With AM05, we obtain for NaGeAs (R3m, #160) (on the lattice of NaGeP) a computed band gap Eg of 0.50 eV.
With PBEsol+D3(BJ), we obtain for MgCaPH (R-3m, #166) (+1% biaxial strain in the (11-20) plane) a computed band gap Eg of 1.14 eV.
Calculations on HgCd4S3Te2 (R3m, #160) with LDA yield a computed band gap Eg of 0.00 eV.
With PBEsol+D3(BJ), we obtain for GeTe2 (Fdd2) a computed band gap Eg of 0.49 eV. When GeTe2 (phase not stated) is measured, the optical gap is 0.82 eV (film, annealed at 100 °C, partly crystallised, Tauc plot).
Calculations on AgLaCoAl2 (P4/mmm) (on the lattice of MgLaCoAl2) with r2SCAN yield a computed band gap Eg of 0.00 eV.
With HSE06, we obtain for Y2O2Se (P-3m1, #164) (+3.6% biaxial strain in the (0001) plane, other dimensions held) a computed band gap Eg of 3.29 eV.
With LDA, we obtain for InB3N4 (Cm, #8) (+1% biaxial strain in the (001) plane) a computed band gap Eg of 0.77 eV.
With r2SCAN, we obtain for PbSn4Si3 (R3m, #160) (on the lattice of Sn4GeSi3) a computed band gap Eg of 0.00 eV.
Calculations on Hf4Si3GeS4 (I-42m, #121) (on the lattice of Nb4Si3GeS4) with rev-vdW-DF2 yield a computed band gap Eg of 0.00 eV.
With N12-SX, we obtain for Ag3In (P-6m2) a computed band gap Eg of 0.00 eV.
With HSE06, we obtain for Ag3Cu2Mg3 (P-62m, #189) a computed band gap Eg of 0.00 eV.
Calculations on CsRb2K3TeS2Se3 (P1) with HISS yield a computed band gap Eg of 2.23 eV.
With HSE06, we obtain for Zn4AgInLa6 (I4/mmm, #139) (+2.4% uniaxial strain along [001], other dimensions held) a computed band gap Eg of 0.00 eV.
Calculations on Au3RhHf2 (P4mm, #99) (+1% uniaxial strain along [110]) with PBEsol yield a computed band gap Eg of 0.00 eV.
With PBEsol, we obtain for Cd2RuZr3 (P4/mmm, #123) (on the lattice of Ti3RuCd2) a computed band gap Eg of 0.00 eV.
Calculations on Li2O (Pnma, #62) with HSE06 yield a computed band gap Eg of 7.51 eV. When Li2O (Fm-3m) is measured, the band gap is 8.0 eV.
With HSEsol, we obtain for BiPdDy (F-43m, #216) (remark: not the ground state) a computed band gap Eg of 0.00 eV.
With r2SCANh, we obtain for SrWO4 (Cmc21) a computed band gap Eg of 3.44 eV.
With HSE06, we obtain for Pd2Mo (Immm, #71) a computed band gap Eg of 0.00 eV.
With HSE12s, we obtain for FeAlO4 (P21/c) (remark: not the ground state) a computed band gap Eg of 0.00 eV.
With HSE06, we obtain for ZrCu2Ni2Ga (Imm2) a computed band gap Eg of 0.00 eV.
With r2SCAN+D3(BJ), we obtain for In3ScSe4Te2 (Cm, #8) a computed band gap Eg of 0.19 eV.
Calculations on SnS2 (Ibam, #72) with r2SCAN0 yield a computed band gap Eg of 4.01 eV. As measured, SnS2 (P-3m1) has a band gap of 2.1 eV (n-type).
Calculations on Cu2LiSbS4 (I-42m, #121) with LDA (VWN) (remark: doubtful: the gap is so narrow that the bands may be crossed or inverted) yield a computed band gap Eg of 0.12 eV.
Calculations on SiSe2 (I-42d, #122) with HSE06 yield a computed band gap Eg of 3.42 eV. Measurements on SiSe2 (phase not stated) find a band gap of 2.4 eV.
Calculations on ordered Mg0.75Zn0.25O (Pmmm, #47) (-2% uniaxial strain along [010]) with vdW-DF2 yield a computed band gap Eg of 3.36 eV.
With HSE06, we obtain for ScN (P-6m2) a computed band gap Eg of 0.89 eV. When ScN (Fm-3m) is measured, the band gap is 0.9 eV.
Calculations on MgNaAsO4 (I-4, #82) with HSE06 yield a computed band gap Eg of 5.80 eV.
Calculations on AlInMgTe4 (I-4, #82) with DD-RSH-CAM yield a computed band gap Eg of 2.60 eV.
Calculations on TiCu3LiTe4 (P-43m, #215) with WC yield a computed band gap Eg of 0.99 eV. Experimentally, it has a band gap of 1.34 eV (powder, diffuse reflectance).
With r2SCAN, we obtain for In2Ba3As4 (C2/m, #12) a computed band gap Eg of 0.39 eV.
With PBE0, we obtain for Hf2CdZnMg2O8 (Imm2, #44) a computed band gap Eg of 5.41 eV.